WC gives intermetallic Fe4Co3Ni [#25] a density of states within about 0.2 eV of the Fermi energy of 1.204 states/eV per atom, a spin polarization near the Fermi level of -26.27 % and a maximum site-projected spin moment of 2.492 μB.
DFT (PBEsol) gives the zirconium niobium ruthenium silicide Zr2NbRu3Si3 [#38] (uniaxial strain ∥ [010]: -1%) a cell volume per atom of 15.1 Å³ per atom.
DFT (PBEsol) predicts that the yttrium ruthenium silicide YRu3Si2 [#191] (fixed YRu3Al2 cell) has a density of states within about 0.2 eV of the Fermi energy of 1.014 states/eV per atom and a maximum site-projected spin moment of 0.001 μB.
DFT (r2SCAN) gives the zirconium titanium oxide ZrTi3O8 [#3] (at 15 gigapascals) a lowest zone-centre optic mode frequency (negative when imaginary) of 23.58 cm⁻¹.
PET-MAD-S 1.6 (machine-learned potential) predicts that Ti3PtSi4 [P21/m] (+1.2% uniaxial strain along [100]) has a cell volume per atom of 14.9 Å³ per atom.
DFT-LDA predicts that rock-salt VN [Fm-3m] (on the lattice of VC) (remark: without LO-TO splitting) has a top zone-centre optical mode of 367 cm⁻¹.
r2SCAN+D3(BJ) predicts that the hafnium platinum sulfide HfPtS4 [#10] (+1.5% biaxial (100) strain at constant perpendicular cell length) has an average electron effective mass of 0.45 m0.
DFT (PBE) predicts that Hg2SSe [#156] ((0001) in-plane biaxial strain of -1.5%) has a lowest zone-centre optic mode frequency (negative when imaginary) of 21.85 cm⁻¹.
DFT (PBEsol) gives a 2D form of platinum selenide PtSe2 a mean 2D Young's modulus of 67.67 N/m.
DFT (PBE) gives B1 AlN a bulk elastic modulus of 253 GPa. Experimentally, it has a bulk modulus of 295 GPa (powder, diamond anvil cell equation of state).
MACE-MPA-0 (machine-learned potential) gives Ti3Nb2Cr3N8 [Pm] a cell volume per atom of 9.4 Å³ per atom.
DFT-LDA gives TiSi5N8 [#82] (at 6 gigapascals) a ΔV/V of -2.307 %.